Simulation summary

Task: estimate the PBE0@PBE result for paraelectric LiNbO3.
Answer: calculated band-gap energy 5.13 eV
When LiNbO3 (R3c) is measured, the optical gap is 3.78 eV.

Task: estimate the PBEsol0 result for ilmenite-type MgSnO3.
Answer: calculated band-gap energy 5.08 eV
When MgSnO3 (phase not stated) is measured, the optical gap is 3.38 eV (film, direct allowed, spray-deposited from 1:1 Mg:Sn solution, annealed at 500 C, Tauc plot).

Task: estimate the LDA result for Ti2ZrMoC4 (C2/m) ((001) biaxial strain, ε = -1%).
Answer: calculated band-gap energy 0.00 eV

Q: What does GGA-PBEsol give for In2YAlN4 (C2) (remark: doubtful: it relaxed to a cell whose proportions differ from the given one's by over 8%)?
A: The calculated band-gap energy is 1.17 eV.

Q: What does GGA-PBE give for Ba2ZrHfO6 (Fm-3m)?
A: The calculated band-gap energy is 3.32 eV.

Task: estimate the r²SCAN result for PtNF (P3m1) (2 GPa).
Answer: calculated band-gap energy 0.71 eV

Q: What does HSE06@PBE give for W2SSe3 (P3m1)?
A: The calculated band-gap energy is 1.22 eV.

Q: What does GW (G0W0@PBEsol) give for ordered Zr0.5Ti0.5O2 (P-4m2)?
A: The calculated band-gap energy is 3.95 eV.
In the lab, Zr0.5Ti0.5O2 (alloy, Pbcn) shows a band gap of 3.65 eV (diffuse reflectance at room temperature).

Q: What does GGA-PBE give for AgAl4 (P-6m2)?
A: The calculated band-gap energy is 0.00 eV.

Task: estimate the GGA-PBE result for BaSrHfSnO6 (Pmmm).
Answer: calculated band-gap energy 3.17 eV

Task: estimate the GGA-PBE result for SiO2 (Ima2) ((100) biaxial strain, ε = +1.5%).
Answer: calculated band-gap energy 5.64 eV
Experimentally, unstrained SiO2 (amorphous, fused silica) has a band gap of 9.0 eV (298 K).

Q: What does vdW-DF2 give for LaRu3Pb2 (P6/mmm) (at 3 GPa)?
A: The calculated band-gap energy is 0.00 eV.